Calculated properties

According to revTPSS, HfWZr2Si4 (space group Pm) (on the lattice of HfWTi2Si4) has a DOS near EF (about ±0.2 eV) of 0.454 states/eV per atom.
At the PBE level, Ni3Al4 (space group C2/m) (+1% uniaxial strain along [010]) shows a DOS near EF (about ±0.2 eV) of 0.503 states/eV per atom.
At the PBE level, orthorhombic HfTiSi₄ (space group Amm2, no. 38) (+2% [001] uniaxial strain, lateral dimensions fixed) shows a DOS near EF (about ±0.2 eV) of 0.224 states/eV per atom.
At the revPBE+D3(BJ)+U level, a sheet of SnCuO2 (-1.2% uniaxial strain in its plane, at right angles to a shortest lattice vector) (remark: doubtful) shows a DOS near EF (about ±0.2 eV) of 0.279 states/eV per atom.
At the r²SCAN level, Cr3Si-type Nb₃Si shows a DOS near EF (about ±0.2 eV) of 1.264 states/eV per atom.
According to PBEsol, tetragonal Sr₂TiRuO₆ (space group P4/mmm, no. 123) (-2.25% biaxial strain parallel to (001), zero out-of-plane strain) has a DOS near EF (about ±0.2 eV) of 0.314 states/eV per atom, an elastic strain energy of 20.07 meV atom⁻¹ and a mean in-plane stress σ∥ (positive = tensile) of -12.44 GPa.
According to LDA, trigonal Ga₂B₂N₃P (space group P3m1, no. 156) has a DOS near EF (about ±0.2 eV) of 0.224 states/eV per atom.
According to WC, tetragonal Sr₂TiNbSe₆ (space group P4/mmm, no. 123) (remark: doubtful) has a DOS near EF (about ±0.2 eV) of 0.400 states/eV per atom.
At the PBE level, ilmenite TiFeO₃ (space group R-3, no. 148) shows a DOS near EF (about ±0.2 eV) of 0.433 states/eV per atom, a degree of spin polarisation around EF of -100 % and a maximum local spin moment of 3.524 Bohr magnetons. In experiments on it, the ordered moment is 4 μB (for Fe, approximate, neutron diffraction).
At the PBEsol level, bcc Fe (space group Im-3m, no. 229) shows a DOS near EF (about ±0.2 eV) of 0.967 states/eV per atom, an average vF of 3.987 10⁵ m/s, a degree of spin polarisation around EF of 47.15 % and a maximum local spin moment of 2.205 Bohr magnetons. As measured, it has an ordered moment of 2.2 μB (for Fe, by neutron scattering).
At the rSCAN level, tetragonal InLiO (space group P4/mmm, no. 123) shows a DOS near EF (about ±0.2 eV) of 0.125 states/eV per atom.
According to LDA, trigonal Ru₂PtNi (space group P3m1, no. 156) (-1.5% biaxial strain parallel to (0001), zero out-of-plane strain) (remark: doubtful: the k-mesh, or the interpolation on it, may be too coarse) has a DOS near EF (about ±0.2 eV) of 1.257 states/eV per atom.